Computed values

Compound; Symmetry; Method; Volume per atom [Å³ per atom]; experimental value
tetragonal HgAl2S4; I-4, tetragonal; HSE06; 22.8; volume 22.07 Å³/atom (diffraction)
Li3CuNb8O22; P1; r²SCANh; 12.1; -
LiNbO3-type ZnTiO3; R3c; HSEsol; 10.0; -
YCu6Si2; I4/mmm; r²SCAN; 13.8; -
hexagonal ordered Sc1.5In0.5N; P63/mmc, hexagonal; r²SCAN; 15.1; -
tetragonal HfPd8; I4/mmm, tetragonal; r²SCAN; 15.3; -
triclinic Cu20CrO12(AsO4)7; P1, triclinic; r²SCAN+U; 11.5; -
SrCaGa4O8; Imm2; HSE06; 13.6; -
LiIrGe4; I4/mcm; r²SCAN+rVV10; 15.6; -
Co5Si3; P63/mcm; r²SCAN; 10.9; -
orthorhombic YZr2Ga; Cmcm, orthorhombic; r²SCAN+rVV10; 23.4; -
Mg3HgCd8Te12; P1; HSEsol; 33.7; -
RbCu2(SO4)2(OH)·H2O; Cm; r²SCAN; 11.1; -
ScCoB2; Pnma; r²SCAN; 10.0; -
trigonal Th4Os2I3; P-3m1, trigonal; r²SCAN+rVV10; 32.3; -
LaScSi; I4/mmm; r²SCAN; 25.7; -